DFT results

We ran OFR2 on orthorhombic BaZnLa2O5 (space group Immm) and found that its mean atomic volume is 15.4 A^3/atom. When BaZnLa2O5 (I4/mcm) is measured, the volume is 15.37 Å³/atom (diffraction).
We ran TM on NaRhTe2 (space group R-3m) (remark: doubtful: the gap is so narrow that the bands may be inverted) and found that its conduction-band effective mass is 0.39 mₑ.